DFT results

1. (110)-oriented Fe$_3$Co$_2$Pt$_4$Ni surface (Pmm2), 8.6 Å thin film: PBEsol specific surface energy 2.11 J m⁻²
2. NbRh (P4/mmm), substitutional tungsten on the niobium site, with 12.5% tungsten: PBEsol density of electronic states g(E) within roughly 0.4 eV on either side of the Fermi level 0.778 states/eV per atom
3. Ru2CoAl3 (P4/mmm), (101) surface, 11.1 Å film: mTASK (remark: doubtful: the cells may be in different spin or electronic states, so their differences needn't come from the stated change) WF 3.54 eV
4. (001)-oriented ordered Zr$_{0.5}$Ti$_{0.5}$O$_2$ surface (P2$_1$), 5.1 Å thin film: r2SCAN calculated electronic band gap 3.14 eV; vs experimental value: bulk Zr0.5Ti0.5O2 (alloy, Pbcn): band gap 3.65 eV (diffuse reflectance at room temperature)
5. zinc metasilicate ilmenite, substitutional germanium on the zinc site, substituted fraction x = 1/8: r2SCAN calculated maximum bandgap in the neighbourhood of the Fermi energy 2.743 eV, calculated E$_{LUMO}$ − E$_{HOMO}$ 2.743 eV
6. manganese disilicide, thin (001)-oriented layer, around 15 angstroms thick, outermost silicon swapped out for germanium: LDA density of electronic states g(E) within roughly 0.2 eV on either side of the Fermi level 0.619 states/eV per atom, spin polarization around the Fermi energy 35.35 %, largest local spin magnetic moment μ$_{spin}$ 0.698 Bohr magnetons
7. SrLa$_2$Al$_2$Ge$_4$ (Cm): PET-OMAD-S (machine-learned potential) volume 22.8 Å3/atom
8. CaMnRuGe2 (I-4m2), (100) surface, 6.0 Å film: HSE06 WF 4.02 eV
9. GeSi$_7$C$_7$Sn (R3m): r²SCAN+SOC (remark: doubtful: it includes the strain energy of another functional's geometry) formation energy from the elements 0.06 eV/atom
10. RbKMg6Cd2P6 (Fmm2): mBEEF effective mass of electrons 0.42 m₀
11. InAl2C (P63/mmc), Zn substituting for In, 1 in 8: PBEsol density of electronic states g(E) within roughly 0.4 eV on either side of the Fermi level 0.194 states/eV per atom
12. chalcopyrite zinc tin arsenide (I-42d), substitutional scandium on the zinc site, with 25% scandium: HSE06 (remark: doubtful: the k-mesh, or the interpolation on it, may be too coarse) calculated maximum bandgap in the neighbourhood of the Fermi energy 0.790 eV, calculated E$_{LUMO}$ − E$_{HOMO}$ 0.000 eV; vs experimental value: undoped ZnSnAs2 (I-42d): band gap 0.7 eV
13. RbCl (R3m), S substituting for Cl (site 2 of 2), 12.5% S: PBEsol calculated maximum bandgap in the neighbourhood of the Fermi energy 3.158 eV, calculated E$_{LUMO}$ − E$_{HOMO}$ 0.287 eV; vs experimental value: undoped RbCl (Fm-3m): band gap 8.3 eV
14. brannerite UTi$_2$O$_6$, substitutional bismuth on the titanium site, substituted fraction x = 1/8: r2SCAN (remark: doubtful: it includes the strain energy of another functional's geometry) ΔE$_{sub}$ 6.53 eV
15. Sc$_2$As (P4/nmm): vdW-DF-cx density of electronic states g(E) within roughly 0.2 eV on either side of the Fermi level 0.791 states/eV per atom
16. (010)-oriented Sr$_2$PtZn surface (Amm2), 4.4 Å thin film: PBEsol (remark: doubtful) density of electronic states g(E) within roughly 0.2 eV on either side of the Fermi level 0.513 states/eV per atom
17. α-cadmium diphosphide, substitutional tungsten on the cadmium site, substituted fraction x = 1/8: HSE06 calculated maximum bandgap in the neighbourhood of the Fermi energy 0.780 eV, calculated E$_{LUMO}$ − E$_{HOMO}$ 0.780 eV; vs experimental value: undoped CdP2 (P43212): band gap 2.02 eV (single crystal, 293 K)
18. (11-20)-oriented MgPb$_2$S$_2$Se surface (P3m1), 8.1 Å thin film: r2SCAN EA 3.08 eV
19. Zr$_3$Co$_8$Ni (Cm), neutral cobalt vacancy (site 3 of 4), 36-atom simulation cell: PBEsol (remark: doubtful: it relaxed to a cell whose proportions differ from the given one's by over 8%) density of electronic states g(E) within roughly 0.4 eV on either side of the Fermi level 1.353 states/eV per atom, spin polarization around the Fermi energy -37.59 %, total spin magnetic moment of the cell 16.45 Bohr magnetons, largest local spin magnetic moment μ$_{spin}$ 1.105 Bohr magnetons
20. (11-20)-oriented RbTlS surface (P3m1), 8.6 Å thin film: HSE06 calculated lowest direct band-gap energy E$_{dir}$ 2.374 eV
21. (010)-oriented ordered Cs$_{0.2}$Rb$_{0.8}$Br surface (Immm), 10.4 Å thin film: HSE06 VBM depth below vacuum 6.54 eV
22. TiAg$_2$Cu$_3$Al$_4$ (Cm): PBEsol density of electronic states g(E) within roughly 0.2 eV on either side of the Fermi level 0.526 states/eV per atom, Hill shear modulus 28.92 GPa, aggregate Young's modulus Y (VRH) 79.83 GPa, Hill-averaged Poisson ratio 0.380, longitudinal sound speed in the polycrystalline material 4.900 km s⁻¹, polycrystalline transverse sound velocity 2.156 km s⁻¹
23. Ti2In3 (P4/m), Zr substituting for Ti, 1 in 12: HSE06 ΔE$_{sub}$ -0.53 eV
24. TiNiSi-type MnCoGe: r²SCAN+rVV10 calculated electronic band gap 0.00 eV